With OFR2, we obtain for Cr$_{10}$WMo [P-1, no. 2] (remark: doubtful: it includes the strain energy of another functional's geometry) an enthalpy of formation of 0.10 eV atom⁻¹. With HSE06, we obtain for CuFeBr2I2 [P1] (+1% biaxial strain in the (001) plane) a reciprocal of the direction-averaged inverse hole effective mass of 2.259 m_e, a largest atomic spin magnetic moment of 3.931 μB, an energy relative to the unstrained structure of 0.114 meV per atom and a direction-averaged in-plane stress σ$_{ip}$ (positive for tension) of 0.047 GPa. With r2SCAN+D3(BJ), we obtain for C$_{8}$H$_{7}$PO$_{2}$ [P2$_{1}$, no. 4] an effective mass of electrons of 4.60 m_e. With OFR2, we obtain for platinum silicide (PtSi) [P6$_{3}$/mmc, no. 194] a V/N of 15.7 Å3/atom. In the lab, PtSi (Pnma) shows a volume of 14.79 Å³/atom (diffraction). With PET-OMat-S (machine-learned potential), we obtain for Al$_{2}$PdRhFe$_{2}$Hf$_{2}$ [P-4m2, no. 115] a min. optical phonon freq. at Γ (imag. as negative) of 102.3 1/cm. Calculations on AuAgS [Ima2, no. 46] with r2SCAN+D3(BJ) yield a V/N of 22.2 Å3/atom. Calculations on A-type yttria [P-3m1, no. 164] (uniaxially strained by -1.2% along [1-100]) with r2SCAN yield an effective mass of electrons of 0.80 m_e. With r2SCAN, we obtain for Fe3Co [Immm] (+3% biaxial strain in the (010) plane) a lattice constant a of 2.917 Å, a b-axis lattice constant of 3.930 Å, a unit-cell parameter c of 8.329 Å, a ρ$_{calc}$ of 7.877 g cm⁻³, a mean NN distance of 2.448 Å and a minimum distance from Fe to its nearest neighbors of 2.447 Å. With BEEF-vdW, we obtain for CuAlCaS$_{3}$ [Cmcm, no. 63] a computed lowest direct bandgap of 1.379 eV. With v2-sregTM, we obtain for lead dioxide (PbO$_{2}$) [Pnma, no. 62] a density of states N(E) averaged over approximately E$_{F}$ ± 0.4 eV of 0.566 states/eV per atom. With optB88-vdW, we obtain for Sc2Co3Si [P63/mmc] a density of states N(E) averaged over approximately E$_{F}$ ± 0.4 eV of 0.977 states/eV per atom. With AM05, we obtain for Pb$_{2}$Na$_{2}$KCl$_{8}$ [P-1, no. 2] (remark: doubtful: the average over energy may be far from the value at the Fermi level itself, and can even change the other way) a density of states N(E) averaged over approximately E$_{F}$ ± 0.4 eV of 0.331 states/eV per atom. Calculations on InRuTiSc [P4mm, no. 99] with PET-MAD-S 1.6 (machine-learned potential) yield a bulk modulus of 89 GPa. Calculations on Mn$_{3}$ReHf$_{2}$ [R-3m, no. 166] with LDA yield a net spin moment of 0.43 μ_B/atom. Calculations on Sr2BiI [R-3m] with PBEsol (remark: doubtful) yield a mean electronic dielectric constant ε$_{∞}$ of 7.559 and a n$_{avg}$ (long-wavelength limit, mean over directions) of 2.749. Calculations on Sn$_{2}$CdPb$_{2}$S$_{5}$ [R-3m, no. 166] ((0001) biaxial strain, ε = -0.5%) with WC yield a computed lowest direct bandgap of 0.279 eV. With PBEsol, we obtain for Bi2GeO5 [Cmc21] a computed lowest direct bandgap of 2.502 eV. As measured, Bi2GeO5 (orthorhombic, Cmc21) has an optical gap of 3.35 eV (powder, nanostructure, from absorption edge near 370 nm, nanosheet microflowers, UV-vis diffuse reflectance). With PBEsol, we obtain for AgCu$_{2}$Hf$_{3}$S$_{8}$ [R-3m, no. 166] a bulk modulus of 90 GPa. With PBEsol, we obtain for AgNbHf [I4mm, no. 107] a V/N of 18.3 Å3/atom. With PBEsol, we obtain for Ga$_{2}$CoZr [Cmcm, no. 63] a min. optical phonon freq. at Γ (imag. as negative) of 111.2 1/cm. Calculations on Ti2SiSbTe2 [P-4m2] with HSE06+D3(BJ) yield a V/N of 19.0 Å3/atom. With PBEsol, we obtain for thallium hexachlorostannate (Tl$_{2}$SnCl$_{6}$) [Fm-3m, no. 225] ((001) biaxial strain, ε = -0.75%) an energy relative to the unstrained structure of 0.356 meV per atom and a direction-averaged in-plane stress σ$_{ip}$ (positive for tension) of -0.213 GPa. Calculations on ZnPt$_{4}$Sc$_{5}$ [P4/mmm, no. 123] with r2SCAN yield a lattice constant a of 3.363 Å, a unit-cell parameter c of 15.81 Å, a ρ$_{calc}$ of 9.939 g cm⁻³ and a mean NN distance of 2.848 Å. Calculations on cerium fluorosulfide (CeSF) [P4/nmm, no. 129] ((001) biaxial strain, ε = +0.75%) with PBEsol yield a strain along the (001) plane normal of -0.665 %.